Calculations on orthorhombic Ba2 O6 Ru1 Ti1 (Amm2) with PBEsol+U (remark: doubtful) yield a total magnetic moment per atom of 0.0 μ_B/atom.
With r2SCAN meta-GGA, we obtain for Fe2SbTe (P-6m2) a total magnetic moment per atom of 0.9 μ_B/atom.
With DFT (PBEsol), we obtain for a nanosheet of S1 Se1 V1 a total magnetic moment per atom of 0.1 μ_B/atom.
With PBE+U, we obtain for orthorhombic Mn5 Na1 O8 (Pmna) a total magnetic moment per atom of 1.4 μ_B/atom.
Calculations on a nanosheet of Cr1 P1 S4 (-1% biaxial strain in its plane) with DFT (PBE) yield a total magnetic moment per atom of 0.5 μ_B/atom.
With DFT-LDA, we obtain for hexagonal Fe1 S2 Sb1 Te2 (P-6m2) a total magnetic moment per atom of 0.2 μ_B/atom.
Calculations on tetragonal Mn2 Pd1 Zn1 (P4/mmm) with RPBE (remark: not the ground state) yield a total magnetic moment per atom of 2.0 μ_B/atom.
With WC, we obtain for tetragonal Fe1 Nb1 O6 Pb2 (P4/mmm) a total magnetic moment per atom of 0.4 μ_B/atom.
With r2SCAN meta-GGA, we obtain for rhombohedral Ir1 Ni1 O6 Sr3 (R-3c) a total magnetic moment per atom of 0.3 μ_B/atom.
With PBE+U, we obtain for CsZnVO4 (Pna21) a total magnetic moment per atom of 0.0 μ_B/atom.
Measurements on unstrained MnSi (cubic B20, P213) find a saturation moment per atom of 0.2 μB (single crystal, SQUID magnetometry). With DFT (PBEsol), we obtain for B20 MnSi (P213) (-0.8% uniaxial strain along [111]) a total magnetic moment per atom of 0.5 μ_B/atom.
Calculations on orthorhombic Ag2 Au1 Co1 (Pmm2) (spins alternating (001) planes) with DFT-LDA yield a total magnetic moment per atom of 0.0 μ_B/atom.
With DFT (PBEsol), we obtain for orthorhombic Co1 Fe2 Ni4 Pt1 (Pmmm) a total magnetic moment per atom of 1.3 μ_B/atom.
With DFT (PBE), we obtain for cubic Ag1 Co1 Fe1 Pb1 (F-43m) (on the lattice of FeCoCuPb) a total magnetic moment per atom of 1.0 μ_B/atom.
With DFT (PBEsol), we obtain for trigonal S2 Se2 Sn1 V1 (P3m1) a total magnetic moment per atom of 0.2 μ_B/atom.
Experiment gives ScFe2 (P63/mmc) a net moment of 0.773 μB/atom (at 4 K, from magnetisation isotherms, on a powder). With WC, we obtain for C14 ScFe2 (spins ferromagnetic) a total magnetic moment per atom of 0.8 μ_B/atom.
Calculations on tetragonal Co1 Cu1 La2 Sb4 (P-4m2) with revPBE yield a total magnetic moment per atom of 0.2 μ_B/atom.
Calculations on LuRh3Ni3P4 (P-6m2) with DFT (PBE) yield a total magnetic moment per atom of 0.0 μ_B/atom.
Calculations on orthorhombic Mn2 O8 W1 Zr1 (Amm2) with DFT (PBE) yield a total magnetic moment per atom of 0.7 μ_B/atom.
With DFT (PBE), we obtain for cubic Ba2 O6 Os1 Zr1 (Fm-3m) (at 1.5 GPa) a total magnetic moment per atom of 0.2 μ_B/atom.
In experiments on Mn1 O6 Re1 Sr2 (double perovskite, P21/c), the saturation moment per atom is 0.28 μB (4.2 K, at 5 T). Calculations on cubic Mn1 O6 Re1 Sr2 (Fm-3m) with rSCAN (remark: doubtful) yield a total magnetic moment per atom of 0.2 μ_B/atom.
With mBJ, we obtain for sarcopside-type Ni3P2O8 (P21/c) a total magnetic moment per atom of 0.5 μ_B/atom.
In experiments on VPt3 (Pm-3m), the saturation moment per atom is 0.0253 μB (Cu3Au type, atomically ordered). With AM05, we obtain for L12 VPt3 a total magnetic moment per atom of 0.3 μ_B/atom.
With DFT-LDA, we obtain for a sheet of VSe2 (on the lattice of NbSe2) a total magnetic moment per atom of 0.1 μ_B/atom.
Calculations on orthorhombic Co1 Fe1 Mn1 Pd1 (Amm2) (-3% biaxial strain in the (001) plane) with DFT (PBE) yield a total magnetic moment per atom of 2.1 μ_B/atom.
Calculations on La3NiSnO8 (Cmcm) with PBE+U yield a total magnetic moment per atom of 0.1 μ_B/atom.
With DFT (PBEsol), we obtain for orthorhombic Br4 Co1 Cr1 (Cmmm) (at 6 GPa) a total magnetic moment per atom of 0.2 μ_B/atom.
Calculations on monoclinic B2 Co2 Fe1 Ni1 (Cm) with LAK yield a total magnetic moment per atom of 1.0 μ_B/atom.
With DFT-LDA, we obtain for trigonal Se7 Te1 V3 W1 (P3m1) (on the lattice of WMo3Se7Te) a total magnetic moment per atom of 0.2 μ_B/atom.
With PBE+U, we obtain for tetragonal Al8 Eu2 Fe1 (P4/mmm) a total magnetic moment per atom of 0.0 μ_B/atom.
With rev-vdW-DF2+U, we obtain for rhombohedral Co1 Fe1 O6 Sc2 (R3) a total magnetic moment per atom of 0.1 μ_B/atom.
With DFT (PBEsol), we obtain for ilmenite-type MnGeO3 (R-3) (-2.4% uniaxial strain along [0001]) a total magnetic moment per atom of 0.0 μ_B/atom.